Computed values

## TiSnS2Se2 [P3m1], Ta substituting for Ti, 1 in 4
SevenNet-0+D3(BJ) (machine-learned potential) results
substitution energy: 0.77 eV

## cadmium monosulfide, (11-20)-oriented film, thickness ≈ 8 Å, Te substituted for the outermost S
HSE03 results
calculated band gap: 2.48 eV

## YInB2N4 [Cm], (010) surface, 5.8 Å film
HSE06@PBE results
calculated smallest direct gap: 1.922 eV

## cubic elemental chromium [#229]
GGA-PBEsol results
remark: doubtful
density of states within about 0.4 eV of the Fermi level: 0.764 states/eV per atom

## tetragonal Ti₂CN [#123], neutral vacant nitrogen site, 32 atoms per supercell
GGA-PBE results
density of states within about 0.4 eV of the Fermi level: 0.305 states/eV per atom

## 1T-platinum(IV) selenide [#164], neutral selenium self-interstitial, 27 atoms per supercell
PBE+D3(BJ) results
density of states within about 0.4 eV of the Fermi level: 0.383 states/eV per atom

## 2H-molybdenum(IV) telluride [#194], 2D slab, thickness of 2 layers
rev-vdW-DF2 results
mean distance to the nearest neighbour: 2.737 Å
height between the outermost atoms: 10.70 Å
mean spacing of the layers: 7.064 Å

## Al2B2P3N [Pm]
SCAN results
remark: doubtful: it includes the strain energy of another functional's geometry
energy of formation: -0.45 eV/atom

## Rh [Fm-3m]
MS2 results
volume: 13.7 Å³/atom
experimental value: volume 13.75 Å³/atom (diffraction)

## w-BN [P63mc], (10-10) surface, 6.6 Å film
non-SCC DFTB+LJ (tight binding) results
surface energy: -1.95 J/m2

## monoclinic InGa₄Al₃SbAs₇ [#6]
PET-OMat-S (machine-learned potential) results
bulk modulus: 57 GPa

## orthorhombic NaLiAl₂O₄ [#20]
GGA-PBEsol results
mean distance from Na to its 4 nearest neighbours: 2.270 Å

## cubic ThSc₃As₄ [#221], neutral vacant arsenic site (next to 4 Sc and 2 Th), 32 atoms per supercell
r²SCAN results
density of states within about 0.4 eV of the Fermi level: 0.350 states/eV per atom

## monoclinic hafnium(IV) silicate [#14], (001) face, 10.0 Å thick
GGA-PBEsol results
remark: doubtful: it includes the strain energy of another functional's geometry
surface energy: 1.15 J/m2

## orthorhombic SrCaSi [#62], (010) face, 4.9 Å thick
GGA-PBE results
work function: 1.81 eV

## cubic NiAg₃ [#221], (111) face, 9.0 Å thick
PET-OMAD-S (machine-learned potential) results
surface energy: 1.16 J/m2

## 3R-MoSSe [R3m]
DFT-LDA results
volume: 18.1 Å³/atom

## rhombohedral SnSiGe₂ [#160], substitutional aluminum impurity at the silicon site, 1 in every 7 substituted
PET-MAD-S 1.6 (machine-learned potential) results
substitution energy: -0.43 eV

## monoclinic Ni₃Sn₂Sb₂ [#12], (001) face, 5.2 Å thick
GGA-PBE results
work function: 4.24 eV

## hexagonal ZrMoS₄ [#187]
vdW-DF-C09 results
density of states within about 0.4 eV of the Fermi level: 0.193 states/eV per atom

## monoclinic CoAg₂Cu [#12], (010) face, 4.0 Å thick
GGA-PBEsol results
surface energy: 1.44 J/m2

## tetragonal PtNiSi₂ [#99], (110) face, 4.6 Å thick
DFT-LDA results
remark: doubtful: it includes the strain energy of another functional's geometry
surface energy: 1.08 J/m2

## BiInBr₆, neutral vacant bismuth site in a sheet, biaxial strain ε∥ = +2.4%, cell size 32 atoms, pure-element references
PBE+D3 results
defect formation energy: 5.34 eV

## tetragonal ZrSn₃O₈ [#121]
GGA-PBE results
remark: doubtful
mean distance to the nearest neighbour: 2.041 Å
lattice constant a: 5.106 Å